r2SCAN+rVV10 gives Sc5In2N7 (C2/m) (C2/m order with 33% unlike pairs) (remark: doubtful: it includes the strain energy of another functional's geometry) a total energy with respect to the C2/m configuration with 38% unlike-atom pairs of -0.001 meV atom⁻¹. Measurements on MgS (cubic, Fm-3m) find a density of 2.68 g/cm³ (theoretical density). r2SCAN gives MgS (P3m1) an a-axis length of 4.010 Å, a c-axis lattice parameter of 45.62 Å, a density ρ of 2.062 g cm⁻³, a mean nearest-neighbor separation of 2.451 Å and a shortest Mg–X distance (X any atom) of 2.448 Å. WC predicts that Sc<sub>3</sub>CoZn<sub>2</sub> (P4/mmm) has a computed band gap of 0.00 eV. PBEsol predicts that NbAlCo (P6<sub>3</sub>/mmc) (fixed NbRuCo cell) has a B<sub>0</sub> of 223 GPa. GFN1-xTB (tight binding) gives Ga<sub>2</sub>Al<sub>3</sub>As<sub>4</sub>Sb (Imm2) a cell volume per atom of 23.4 Å^3/atom. optB88-vdW gives PbZnTe<sub>2</sub> (R3m) (+1% biaxial strain parallel to (0001)) a harmonic mean of the directional hole effective masses of 0.424 m_e. r2SCAN predicts that HgSb<sub>2</sub>SeSCl<sub>2</sub> (Cm) (+2% biaxial strain parallel to (100)) has an elastic strain energy of 1.958 meV atom⁻¹ and a half-trace of the in-plane stress tensor (compression negative) of 0.590 GPa. r2SCAN gives NaIn<sub>2</sub>LaP<sub>2</sub> (P-3m1) an electronic DOS in a window of about ±0.2 eV centered on the Fermi energy of 0.608 states/eV per atom. PBEsol gives Sr<sub>3</sub>Fe<sub>2</sub>O<sub>4</sub>Br<sub>2</sub> (I4/mmm) a formation energy of -2.08 eV/atom. Experiment gives unstrained InGaP2 (alloy, F-43m) a band gap of 1.9 eV (295 K). HSE06@PBE predicts that InGaP<sub>2</sub> (P3m1) (-3% biaxial strain parallel to (0001)) has a computed E<sub>g</sub>^dir of 1.538 eV. vdW-DF gives Zn<sub>2</sub>SnSiO<sub>6</sub> (R3) (remark: doubtful) a harmonic mean of the directional hole effective masses of 4.037 m_e. PBE0 predicts that orthorhombic SrZrO<sub>3</sub> (Pnma) (+1% biaxial strain parallel to (100)) has a computed E<sub>g</sub>^dir of 6.038 eV. LDA gives Al<sub>3</sub>Ga<sub>3</sub>S<sub>6</sub>TeSe<sub>2</sub> (Cm) a harmonic mean of the directional hole effective masses of 0.717 m_e. GW (G₀W₀@r2SCAN) predicts that LiBa4Ta3O12 (Im-3m) has a computed band gap of 4.70 eV. HSE06 gives Cu3GeO4 (I-42m) (remark: doubtful: it includes the strain energy of another functional's geometry) a formation energy of -0.86 eV/atom. When unstrained Ta2O5 (phase not stated) is measured, the band gap is 3.9 eV. r2SCAN gives Ta<sub>2</sub>O<sub>5</sub> (C2/m) ([001]–[010] shear strain: +1.5%) (remark: doubtful: it relaxed to a cell whose proportions differ from the given one's by over 8%) a computed band gap of 3.60 eV. PBEsol gives Sc2Co3In (P63/mmc) a formation energy of -0.28 eV/atom. PBEsol gives ZrCo<sub>3</sub> (Pm-3m) a C44 of 105.3 GPa, a maximum local spin moment of 0.961 μB, a VRH Poisson's ratio of 0.325, a polycrystalline P-wave velocity of 5.764 km s⁻¹, an aggregate shear-wave velocity V<sub>S</sub> of 2.936 km s⁻¹ and an elastic Debye temperature θ<sub>D</sub> of 422.0 K. PBEsol gives Ta<sub>4</sub>Fe<sub>3</sub> (P6/mmm) a magnetization M of 0.56 μB/atom. PBEsol predicts that EuPt (P6<sub>3</sub>/mmc) has a magnetization M of 3.44 μB/atom. HSE06 gives Mg<sub>3</sub>Zn<sub>4</sub>Te<sub>7</sub> (Cm) a cell volume per atom of 31.0 Å^3/atom. EAM (force field) predicts that TaCo<sub>2</sub> (Fd-3m) (-4.5% strain along [111], no Poisson relaxation) has an elastic strain energy of 27.25 meV atom⁻¹ and a uniaxial stress (+ tensile, − compressive) of -15.56 GPa. r2SCAN gives SnSeO<sub>5</sub> (C2/c) (external pressure of 1.5 GPa) an a-axis length of 6.914 Å, a b of 8.700 Å, a c-axis lattice parameter of 7.138 Å, a density ρ of 4.699 g cm⁻³, a mean nearest-neighbor separation of 1.731 Å and a min. Sn–1NN distance of 1.929 Å. r2SCANh gives La2CF2 (R-3m) a computed E<sub>g</sub>^dir of 1.544 eV.